Simulation summary

compound  symmetry  system  measured  functional  mean atomic volume [A^3/atom]
rubidium silver bismuth chloride  P4/mmm  at 2 GPa  -  DFT-PBE  31
silica  I4/mmm  at 12 GPa  SiO2 (P3221) at ambient pressure: volume = 12.57 Å³/atom (diffraction)  rigid-ion Morse (force field)  16
HfO6Pb2Sn  Pmm2  +1% biaxial strain in the (010) plane  -  PET-OMat-S (machine-learned potential)  15
Ni2NBr  P3m1  at 15 GPa  -  PET-MAD-S 1.6 (machine-learned potential)  13
Ga2InP2Sb  Imm2  -  -  DFT-PBEsol  24
alumotantite (aluminum tantalate)  -  -  volume = 10.06 Å³/atom (diffraction)  DFT-r2SCAN  10
As2Fe2K  I4/mmm  -  -  DFT-PBE  20
SrCaCu2O4  I4/mmm  -1% biaxial strain in the (001) plane  -  PW91  13
VTiSi2  Cmmm  -  -  DFT (LDA)  13
ZrTiO4  P-4m2  -  -  rigid-ion Morse (force field)  11
AlO5YZr  Amm2  at 6 GPa  -  DFT-r2SCAN  13
LiPdGa2  Fm-3m  -  volume = 13.87 Å³/atom (diffraction)  vdW-DF2  17
Na2NbO6Ta  Fm-3m  -  -  DFT-r2SCAN  12
CdTiO2Se  P4/mmm  -  -  optB86b-vdW  16
Al2BGaN4  Cm  -  -  DFT-PBEsol  10
PtPd3Ni2Si3  Amm2  +1% uniaxial strain along [100]  -  DFT (LDA)  13
HfN5Ti4  C2/m  -  -  SevenNet-l3i5 (machine-learned potential)  10
cubic cadmium peroxide  Pa-3  -  -  DFT-PBEsol  13
RuFe  Cmmm  at 8 GPa  -  PET-OMat-S (machine-learned potential)  13
NaLaTi2O6  I-42m  -  -  rev-vdW-DF2  12
calcite calcium carbonate  -  -  volume = 12.27 Å³/atom (diffraction)  LAK  12
Si4V3Zr  Pm  -  -  DFT-PBE  14
sulfur  P3_221  -  S (Fddd): volume = 25.76 Å³/atom (298 K, diffraction)  PBEsol+D3  22
FeMnO2  C2/m  -  -  DFT-PBEsol  10
Pt4GeSi3  Cmc21  -1% biaxial strain in the (001) plane  -  DFT-r2SCAN  15
Fe3Co8Pd  P2/m  +2% biaxial strain in the (010) plane  -  PET-OMat-S (machine-learned potential)  12
rock salt indium arsenide  -  -  InAs (F-43m): volume = 27.79 Å³/atom (diffraction)  DFT-r2SCAN  23
tantalum pentoxide  Cmmm  -1% uniaxial strain along [010]  unstrained Ta2O5 (Pmmm): volume = 12.73 Å³/atom (diffraction)  DFT-PBE  14
CGe2Si  P-4m2  +2% biaxial strain in the (001) plane  -  DFT-PBE  17
I2NbSe16Ta3  F222  -  -  DFT-PBEsol  26
molybdenum monocarbide  P6_3/mmc  -  -  optB88-vdW  12
GaIn3SSe3  P3m1  +1.6% uniaxial strain along [11-20]  -  PBE+D3(BJ)  27